DFT results

Ga$_4$P$_2$AsSb (space group P$\bar{4}$m2) / LDA / calculated smallest direct gap 0.358 eV
Bi$_2$Te$_5$ (space group C2/m) / SOGGA11 / density of states within about 0.2 eV of the Fermi level 0.209 states/eV per atom
Ca (space group Im-3m) / RPA@r²SCAN / energy relative to the fcc structure 16.27 meV/atom
MoO$_2$Cl$_2$ (space group Pmc2$_1$) / r2SCAN / calculated band gap 2.41 eV
MgGeN$_2$ (space group P3m1) / HSE06 / calculated smallest direct gap 1.478 eV [measured: MgGeN2 (Pna21): band gap = 4.28 eV (film, optical transmittance)]
GaP (space group P-6m2) / HSE06 (remark: doubtful: it includes the strain energy of another functional's geometry) / energy relative to the zinc blende structure 664.3 meV/atom
Rh$_5$Al$_3$ (space group Cmmm) / PET-OMat-S (machine-learned potential) / shear modulus (Hill average) 78.96 GPa / Young's modulus (Hill average) 208.9 GPa / Poisson's ratio (Hill average) 0.323 / longitudinal speed of sound in a polycrystal 5.816 km/s / transverse speed of sound in a polycrystal 2.974 km/s / elastic Debye temperature 413.1 K
PtPd2In (space group P4/mmm) / PBEsol (remark: without LO-TO splitting) / highest zone-center phonon 200 cm-1